Calculated properties

Task: estimate the MGGAC result for Cd2HgSe2Te (P3m1).
Answer: onset of strong absorption (10 per μm) 2.577 eV, reflectance at 589 nm 22.41 %, refractive index at 589 nm 2.780, extinction coefficient at 589 nm 0.208, refractive index at 193 nm 1.735 and extinction coefficient at 193 nm 1.718

Q: What does r2SCAN give for B2 CuPd?
A: The formation energy is -0.1 eV/atom.
In the lab, CuPd (Pm-3m) shows a formation enthalpy of -25.3 kJ/mol, or -0.131 eV/atom.